Calculations on half-Heusler zirconium nickel tin with vdW-DF3-opt2 yield an incompressibility of 129 GPa.

Calculations on eta-AuSn4 in Ccce with BLYP yield a heat of formation of 0.06 eV atom⁻¹. Measurements on AuSn4 (η, Aea2) find a formation enthalpy of -0.0802 eV/atom (273 K).

With DFT-HSE06, we obtain for Sc2Al in P63/mmc (remark: in its own antiferromagnetic order) a net magnetic moment μ of 0.00 μB/atom.

Calculations on ilmenite NiTiO3 in R-3 with AM05 yield a computed smallest direct gap of 0.94 eV.

Calculations on Mn3Ta2O8 (manganese tantalum oxide) in I41/a (structure from r2SCAN with a Hubbard U correction) with B3LYP yield a computed smallest direct gap of 4.00 eV.

With DFT-PBE, we obtain for alpha-SnSe in Pnma a V/N of 28.3 Å³ per atom. As measured, SnSe (Fm-3m) has a volume of 27.27 Å³/atom (diffraction).

With DFT-r2SCAN, we obtain for α-magnesium bismuthide a polycrystalline shear modulus G of 17.1 GPa, a polycrystalline Young's modulus E of 44.9 GPa, a Poisson's ratio (polycrystalline average) of 0.317, a second-order elastic constant C11 of 70.4 GPa, a second-order elastic constant C12 of 34.9 GPa and a second-order elastic constant C13 of 19.8 GPa. Experimentally, Mg3Bi2 (P-3m1) has a shear modulus of 13.4 GPa (resonant ultrasound spectroscopy) and a Young's modulus of 36 GPa (by resonant ultrasound spectroscopy).

Calculations on B3 aluminum phosphide with B3LYP yield an ε(0) of 9.3. Experimentally, AlP (F-43m) has a static permittivity of 9.8 (zincblende, 298 K).

With DFT-PBEsol, we obtain for Li2MoO6Te in P21/c a computed smallest direct gap of 2.98 eV.

Calculations on Sc3CrO6 (scandium chromium oxide) in R-3 with rVV10 yield a V/N of 11.7 Å³ per atom.

With rev-vdW-DF2, we obtain for chromium(III) fluoride in R-3c (remark: in its own antiferromagnetic order) a net magnetic moment μ of 0.00 μB/atom.

With HSE06+D3, we obtain for CsSmCdSe3 (cesium samarium cadmium selenide) in Cmcm (remark: 4f levels left out) a computed smallest direct gap of 3.07 eV. In the lab, it shows a band gap of 2.47 eV (single crystal, (010) face).